DFT results

At the PBE+D3 level, Zn2CdSnO4 (P4mm) shows a volume per atom of 15.1 A^3/atom. According to PBE+U, Ca2CoGaO5 (Ima2) has a largest atomic spin magnetic moment of 2.940 μ_B. According to PBE+U, Na2FeGaF7 (Imma, #74) has a magnetization M of 0.00 μ_B/atom. At the r²SCAN+rVV10 level, C14 HfAl2 (P6_3/mmc, #194) ((0001) in-plane biaxial strain of -1.6%) shows a DOS within ~0.4 eV of E_F of 0.295 states/eV per atom. According to optB88-vdW, a sheet of SnHfS4 (on the lattice of SnPtS4) has an ionisation energy of 6.51 eV. At the r2SCAN level, ordered Cd0.5Zn0.5Sn2O5 (Amm2, #38) shows a ΔE_f of -1.71 eV per atom. According to r2SCAN, GeIn3SbSe7 (P3m1) (remark: doubtful: it includes the strain energy of another functional's geometry) has a ΔE_f of -0.47 eV per atom. According to HSEsol, Sr2CrN3 (P-1, #2) (at 6 gigapascals) has a calculated VBM–CBM gap of 1.84 eV. According to LAK, CoPd2NiGe4 (Pm, #6) (uniaxial [001] strain of -1.5%) has a calculated VBM–CBM gap of 0.00 eV. According to PET-OMat-S (machine-learned potential), BaSrTiPbO6 (Pmm2, #25) ((001) in-plane biaxial strain of +2.4%) has a volume per atom of 15.1 A^3/atom. According to PBE+D3(BJ), CdI2-type zirconium diselenide (lattice fixed to that of SnSe2) has a polycrystalline shear modulus in the Voigt-Reuss-Hill approximation of 23.66 GPa, a Young's modulus E in the Hill approximation of 55.99 GPa, an elastic tensor component C11 of 95.86 GPa, an elastic tensor component C12 of 15.27 GPa and an elastic tensor component C13 of 7.06 GPa. At the MEAM (force field) level, MnFe2Ni9 (Cmmm, #65) (remark: without LO-TO splitting) shows a highest optical phonon frequency at Γ of 306 1/cm. At the PBEsol level, RuNiSi4 (P4/mmm) (+3% biaxial strain in the (110) plane, other dimensions held) shows a DOS within ~0.2 eV of E_F of 0.363 states/eV per atom. According to HSE06@PBE, cesium hexabromoselenate (Fm-3m, #225) has a calculated direct band gap of 3.140 eV. At the PET-OMat-S (machine-learned potential) level, Sr2MoCrO6 (P4/mmm, #123) ((001) in-plane biaxial strain of +1%) (remark: not the ground state) shows a volume per atom of 12.9 A^3/atom. At the PBEsol level, alpha-lithium aluminate (R-3m, #166) (uniaxial [0001] strain of -0.5%) shows a calculated direct band gap of 6.363 eV. At the MACE-MPA-0 (machine-learned potential) level, Li8RhO6 (P6_3cm, #185) shows a volume per atom of 9.8 A^3/atom. According to TASK, ordered Ga0.25Al0.75N (P3m1, #156) has a calculated VBM–CBM gap of 4.61 eV. When Ga0.25Al0.75N (alloy, P63mc) is measured, the band gap is 5.2 eV (film, doped, 295 K, photoluminescence). According to LAK, KLaNbTiO6 (F-43m, #216) has a volume per atom of 12.8 A^3/atom. At the PBEsol level, a 2D sheet of GeBiSbSe4 (remark: doubtful) shows an electron affinity (EA) of 5.60 eV. At the GFN1-xTB (tight binding) level, β-tin (remark: without LO-TO splitting) shows a highest optical phonon frequency at Γ of 209 1/cm. In the lab, it shows a highest zone-centre phonon of 126.6 cm⁻¹ (β-Sn, Γ5 mode, zero-pressure value of fit to pressure data, Raman spectroscopy). According to PET-OMat-S (machine-learned potential), Mn2Fe3 (Fmmm, #69) has a min. optical phonon freq. at Γ (imag. as negative) of 60.90 1/cm. At the PBE level, LaBiFe2O6 (R3, #146) ((11-20) in-plane biaxial strain of -3%) shows a cell length c of 13.38 Å, a crystallographic density D_x of 7.615 g cm⁻³, an avg. NN distance r_NN of 2.033 Å, a smallest first-neighbour distance of oxygen of 1.923 Å, a distance from O to its farthest first-shell neighbor of 2.122 Å and a relative change in the (11-20) interplanar spacing of 2.488 %. According to PBEsol, HfSnO4 (P2_1/m, #11) ((010) in-plane biaxial strain of -0.5%) has a lattice parameter along the a axis of 5.409 Å, a lattice parameter b of 3.459 Å, a cell length c of 7.491 Å, a crystallographic density D_x of 8.726 g cm⁻³, an avg. NN distance r_NN of 2.038 Å and a smallest first-neighbour distance of hafnium of 2.020 Å.